{"compound": "Zr3Ag4Ge2", "space_group": "P-62m", "method": "GGA-PBE", "mean density of states in a window of roughly ±0.2 eV centred on EF [states/eV per atom]": 0.456}
{"compound": "SeTe", "space_group": "No. 1", "system": "P1 ordering, 33% unlike pairs", "method": "GGA-PBEsol", "E_rel (reference: C2 ordering, 100% unlike pairs) [meV atom⁻¹]": 27.38}
{"compound": "CsCl-type LaZn", "space_group": "Pm-3m", "method": "PET-MAD-S 1.6 (machine-learned potential)", "heat of formation [eV atom⁻¹]": -0.32, "experimental value": "formation enthalpy -59.99 kJ/mol (powder, 298 K, solution calorimetry in liquid tin)"}
{"compound": "GaNi3", "space_group": "No. 221", "method": "AM05", "heat of formation [eV atom⁻¹]": -0.34}
{"compound": "ordered Sn0.3Ge0.4Si0.3", "space_group": "No. 8", "system": "under biaxial strain of -1% in the (001) plane", "method": "GFN1-xTB (tight binding)", "E_strain [meV atom⁻¹]": 1.748, "mean in-plane normal stress in the tension-positive convention [GPa]": -1.025}
{"compound": "Ge2PBr", "system": "sheet, +2.4% biaxial strain in its plane", "method": "GGA-PBE", "calculated energy band gap [eV]": 0.87}
{"compound": "Ni2O6SbV", "space_group": "No. 146", "method": "PBE+U", "magnetic moment per atom [μ_B/atom]": 0.20}
{"compound": "GaNNi3", "space_group": "No. 221", "method": "GGA-PBEsol", "volumetric mass density [g/cm3]": 8.299, "average nearest-neighbour interatomic distance [angstrom]": 2.021, "cell length a [angstrom]": 3.732, "mean distance d_avg of the 2 nearest atoms from the Ni site [angstrom]": 1.866}
{"compound": "ordered TiSi0.875Ge0.125", "space_group": "No. 10", "system": "+2.4% axial strain in the [100] direction", "method": "GGA-PBE", "mean density of states in a window of roughly ±0.4 eV centred on EF [states/eV per atom]": 0.599, "uniaxial stress (tension positive) [GPa]": 0.805}
{"compound": "AuNa5O2S", "space_group": "No. 123", "method": "GGA-PBE", "calculated energy band gap [eV]": 1.97}
{"compound": "CuO4Sn3", "space_group": "No. 99", "system": "at a pressure of 6 GPa", "method": "r²SCAN+rVV10", "change in cell volume [%]": -10.69}
{"compound": "Ni3SO6", "space_group": "R-3", "method": "PBE+U", "largest atomic spin magnetic moment [μB]": 1.770}
{"compound": "AlTiO3", "space_group": "P3m1", "system": "at 4.5 GPa", "method": "HSE06", "magnetic moment per atom [μ_B/atom]": 0.20}
{"compound": "LiNaSb2Se4", "space_group": "No. 8", "method": "PET-OMat-S (machine-learned potential)", "V/N [Å3/atom]": 26.2}
{"compound": "aluminum arsenide (AlAs)", "method": "PBE+D4", "calculated direct band gap [eV]": 2.015, "experimental value": "smallest direct gap 2.9 eV (300 K)"}
{"compound": "As2PbS4", "space_group": "No. 62", "system": "at a pressure of 3 GPa", "method": "mBJ", "average electron effective mass [m0]": 0.34}
{"compound": "HfSiO4", "space_group": "C2", "system": "at 3 GPa", "method": "LDA", "remark": "doubtful", "average electron effective mass [m0]": 0.90}
{"compound": "ordered GaP0.5As0.5", "space_group": "No. 115", "system": "(100) plane strained biaxially by +1%, remaining dimensions unchanged", "method": "GGA-PBEsol", "average nearest-neighbour interatomic distance [angstrom]": 2.408, "shortest As nearest-neighbour distance [angstrom]": 2.444, "longest As bond length in the first coordination shell [angstrom]": 2.452}
{"compound": "rutile niobium dioxide", "space_group": "No. 136", "method": "LDA", "mean density of states in a window of roughly ±0.2 eV centred on EF [states/eV per atom]": 0.505}
{"compound": "Al2N4ScY", "space_group": "No. 123", "method": "PET-OMat-S (machine-learned potential)", "V/N [Å3/atom]": 11.3}
{"compound": "GeO2", "space_group": "C2221", "method": "revPBE", "V/N [Å3/atom]": 17.0, "experimental value": "GeO2 (P42/mnm): volume 9.22 Å³/atom (diffraction)"}
{"compound": "S5Se2Zn7", "space_group": "No. 119", "system": "[001], [100] shear strain component = +2.25%", "method": "GGA-PBEsol", "average electron effective mass [m0]": 0.14}
{"compound": "Ta", "space_group": "Im-3m", "method": "LAK", "mean density of states in a window of roughly ±0.2 eV centred on EF [states/eV per atom]": 1.251, "average electron speed at the Fermi level [10⁵ m/s]": 5.823}
{"compound": "alumina (Al2O3)", "space_group": "No. 58", "method": "GGA-PBE", "longest O bond length in the first coordination shell [angstrom]": 1.817}
{"compound": "LuO6Y3", "space_group": "No. 146", "system": "(0001) plane strained biaxially by +3.6%, remaining dimensions unchanged", "method": "GGA-PBE", "mean in-plane normal stress in the tension-positive convention [GPa]": 11.83}
{"compound": "Al2BrClSe2", "space_group": "No. 25", "system": "under biaxial strain of +1.2% in the (001) plane", "method": "r²SCAN", "calculated energy band gap [eV]": 1.78}
{"compound": "cubic perovskite cesium tin iodide", "method": "SCAN", "heat of formation [eV atom⁻¹]": -1.15}
{"compound": "ordered Sn0.5Ge0.5", "space_group": "No. 216", "system": "at a pressure of 3 GPa", "method": "GGA-PBEsol", "V/N [Å3/atom]": 27.4}
{"compound": "ReSSe3W", "space_group": "No. 156", "system": "at a pressure of 1 GPa", "method": "GGA-PBEsol", "magnetic moment per atom [μ_B/atom]": 0.00}
{"compound": "CuIr", "space_group": "No. 187", "method": "GGA-PBEsol", "remark": "without LO-TO splitting", "highest-frequency Γ mode without LO–TO splitting [cm⁻¹]": 248}
{"compound": "AsFeMn", "space_group": "No. 129", "method": "GGA-PBEsol", "mean density of states in a window of roughly ±0.4 eV centred on EF [states/eV per atom]": 0.784, "largest atomic spin magnetic moment [μB]": 3.024, "experimental value": "ordered moment 3.6 μB (for Mn, neutron diffraction)"}
{"compound": "AlGa2InP4", "space_group": "No. 6", "method": "GFN1-xTB (tight binding)", "V/N [Å3/atom]": 22.9}